First-principles data

NaTl3Se4 (space group P4/mcc)
functional: r2SCAN
volume: 28 Å^3/atom

Rh2Ca2As (space group Fdd2)
functional: r²SCAN+rVV10
volume: 20 Å^3/atom

Rb4OI2 (space group I4/mmm)
functional: r²SCAN+rVV10
volume: 39 Å^3/atom

Bi4As2Se3 (space group P-3m1)
functional: r²SCAN+rVV10
volume: 29 Å^3/atom

Cu2GeTe2Se (space group Cc)
functional: r2SCAN
volume: 25 Å^3/atom

Hf4NbN5 (space group P-6m2)
functional: r2SCAN
volume: 11 Å^3/atom

Sr7Mn4InSb4O24 (space group P1)
functional: HSE06
volume: 12 Å^3/atom

Al4CO4 (space group Cmc2_1)
functional: r2SCAN
volume: 12 Å^3/atom
expt.: volume 12.46 Å³/atom (diffraction)

GdNaO2 (space group R-3m)
functional: r2SCAN
volume: 14 Å^3/atom
expt.: GdNaO2 (I41/amd): volume 14.28 Å³/atom (diffraction)

ZnGeO3 (space group C2/c)
functional: r2SCAN
volume: 11 Å^3/atom

RhNi2S4 (space group Imma)
functional: r2SCAN
volume: 16 Å^3/atom

BaPdBi (space group Pnma)
functional: PBEsol
volume: 27 Å^3/atom